crystal, space group, system, functional, remark, work function [eV], measured
AlNbN2(11-20) slab, #166, d_slab = 5.8 Å, DFT (r2SCAN), -, 3.61, -
Hf2Te3S3, -, "Zr substituting for Hf (10-fold site) in a sheet, under +1% of biaxial strain in its plane, 25% Zr", r²SCAN+D3(BJ)-ATM, -, 4.80, -
NiAs-type TiS(10-10) slab, -, d_slab = 8.3 Å, DFT (r2SCAN), -, 3.88, -
Ba4Sr, -, "(100) film, about 11 Å thick ({210} on the underlying cubic axes), with La for the outermost Ba", revPBE, -, 1.19, -
TiNbRu2(110) slab, #123, d_slab = 8.7 Å, DFT (PBE), -, 4.44, -
ramsdellite MnO2, Pnma, "(100) surface, 18.1 Å film", PBE+U, not the ground state, 7.14, "MnO2 (β, P42/mnm): work function = 5.38 eV (pyrolytic, high vacuum after heat treatment)"
ThPb, -, "(11-20) thin film, roughly 9 Å in thickness, outermost Pb sites occupied by In", DFT (PBEsol), -, 3.28, -
ordered Ni2Ge0.5Si0.5(100) slab, #31, d_slab = 3.7 Å, DFT (LDA), -, 4.85, -
CuSnO2, #99, "atomically thin sheet, 2 monolayers", PBE+U, doubtful, 4.86, -
TaW(010) slab, #65, d_slab = 18.5 Å, RPBE, -, 4.63, -
MoC(10-10) slab, #194, d_slab = 10.1 Å, rVV10, -, 4.72, MoC (phase not stated): work function = 3.8 eV
MoTe2, P21/m, "sheet, 2 layers", DFT (LDA), -, 4.69, "MoTe2 (1T' (monoclinic), P21/m): work function = 4.5 eV (film, UPS)"
tetrataenite (NiFe), -, "(110) slab, d_slab = 3.5 Å", DFT (LDA), -, 4.72, -
BaCu2As2(101) slab, #139, d_slab = 3.9 Å, DFT (PBEsol), -, 4.40, -
ordered NiP0.5As0.5(11-20) slab, #187, d_slab = 7.0 Å, DFT (PBEsol), -, 5.10, -
SrSi2(001) slab, #212, d_slab = 9.7 Å, revTPSS, -, 3.55, -
HfZrCN(010) slab, #11, d_slab = 8.1 Å, DFT (PBEsol), -, 3.24, -
bcc Nb(110) slab, -, d_slab = 14.0 Å, DFT (PBEsol), -, 4.61, work function = 4.63 eV ((110) face)
IrNiGe2(100) slab, #31, d_slab = 7.2 Å, DFT (PBE), -, 4.66, -
Ag2Cu3Al5, C2/m, "(010) surface, 4.1 Å film", revPBE+D3(BJ), -, 4.33, -
ScAu2, -, "(001) thin film, roughly 13 Å in thickness, outermost Au sites occupied by Li", DFT (PBE), -, 3.05, -
HfSeTe, #156, "atomically thin sheet, layer count 1", vdW-DF-C09, -, 4.87, -
ordered Ta0.25Nb0.75C(11-20) slab, #166, d_slab = 7.9 Å, vdW-DF-cx, -, 3.79, -
rutile VO2(001) slab, -, d_slab = 4.1 Å, DFT (LDA), -, 4.87, VO2 (P21/c): work function = 4.81 eV